DFT results

| formula | space group | system | method | remark | result | experiment |
|---|---|---|---|---|---|---|
| monoclinic Ba3Sr3S2Se4 | C2 | - | PET-OMAD-S (machine-learned potential) | - | volume per atom 31.4 A^3/atom | - |
| orthorhombic Zr6Ta3IrRh2 | Cmmm | - | r²SCAN | - | mean separation ⟨d⟩ between iridium and its 8 closest neighbors 2.847 Å | - |
| monoclinic Co4CdInGe4 | C2/m | - | r²SCAN | doubtful: the cell and its end members may not have kept one structure | ΔE_mix vs. P-3m1 Co2CdGe2 and P-3m1 Co2InGe2 -3.775 meV atom⁻¹ | - |
| CaTi2O4-type magnesium aluminum oxide | - | +0.75% strain applied along the [100] axis | rigid-ion Morse (force field) | - | volume per atom 8.5 A^3/atom | unstrained MgAl2O4 (Fd-3m): volume 9.42 Å³/atom (diffraction) |
| AlIn3GeO8 | Cm | - | MACE-MPA-0+D3(BJ) (machine-learned potential) | - | VRH shear modulus G 48.60 GPa; Hill-averaged Young's modulus 126.3 GPa; Hill-averaged Poisson ratio 0.299; polycrystalline P-wave velocity 5.363 km s⁻¹; polycrystalline transverse sound velocity 2.872 km s⁻¹; Debye temperature derived from elastic moduli 412.6 K | - |
| trigonal MgHgS2 | P3m1 | - | HSE06 | - | volume per atom 24.3 A^3/atom | - |
| hexagonal Ti4AuSiN2 | P-6m2 | - | PET-OMat-S (machine-learned potential) | - | ΔH_f -1.19 eV atom⁻¹ | - |
| cubic HfPtSi | F-43m | -1% strain applied along the [001] axis | LDA | - | strain energy 0.857 meV atom⁻¹; uniaxial normal stress (compression negative) -1.505 GPa | - |
| orthorhombic strontium tin oxide | Imma | shear strain of +2.25% between the [001] and [100] directions | PBEsol | without LO-TO splitting | highest Γ-point phonon frequency 730 1/cm | - |
| tetragonal In2Ga2AsSb3 | P-4m2 | - | PET-OMAD-S (machine-learned potential) | - | VRH shear modulus G 23.78 GPa; Hill-averaged Young's modulus 61.17 GPa; single-crystal elastic constant C11 84.65 GPa; single-crystal elastic constant C12 20.99 GPa; single-crystal elastic constant C13 37.27 GPa; single-crystal elastic constant C33 68.74 GPa | - |
| monoclinic CuNiO2 | C2/m | - | LDA | - | magnetic moment per atom 0.22 Bohr magnetons per atom | - |
| tetragonal RhCo3Zn4 | P4/mmm | - | PET-OMat-S (machine-learned potential) | - | volume per atom 12.5 A^3/atom | - |
| NSe2O | P-1 | - | r2SCAN+D3(BJ) | - | frequency of the lowest Γ-point optical mode (negative values denote imaginary frequencies) 38.22 1/cm | - |
| tetragonal Cu2InAlS4 | I-42m | - | HSE06 | - | volume per atom 20.0 A^3/atom | - |
| PtIn2 | Fm-3m | +1.5% shear strain between [110] and [001] | HSEsol | - | average DOS within approximately ±0.2 eV of the Fermi level 0.323 states/eV per atom; ⟨v_F⟩ 13.43 10⁵ m/s; strain energy 0.635 meV atom⁻¹; τ 0.737 GPa | - |
| MgSi | P21/m | - | PBEsol | - | total EPC strength λ 0.341; electron mean free path at 300 K 12.73 nm | - |
| monoclinic ScInS3 | P21/m | +0.75% strain applied along the [010] axis | r2SCAN+D3(BJ) | - | calculated min. direct gap 2.115 eV | - |
| orthorhombic MgTiZnGa | Pmmm | - | SCAN+rVV10 | - | ΔH_f -0.34 eV atom⁻¹ | - |
| orthorhombic Be3CdSe2Te2 | Fmm2 | - | HSE06 | - | direction-averaged hole mass m_h (harmonic mean) 0.301 m0 | - |
| trigonal TaNb3C2As2 | P3m1 | constrained to the TaNb3C2P2 lattice | HSE12+SOC | - | average DOS within approximately ±0.2 eV of the Fermi level 0.240 states/eV per atom | - |
| trigonal Sn7Ge3Si2 | P3m1 | - | HSE12 | - | volume per atom 29.0 A^3/atom | - |
| orthorhombic SrPbHf2O6 | Imm2 | - | MACE-MPA-0 (machine-learned potential) | - | bulk modulus 161 GPa | - |
| tetragonal Co2PdAl3 | P4/mmm | - | MACE-MPA-0 (machine-learned potential) | - | ΔH_f -0.68 eV atom⁻¹ | - |
| rhombohedral Hf2ZnN | R-3m | - | LDA | - | volume per atom 14.7 A^3/atom | - |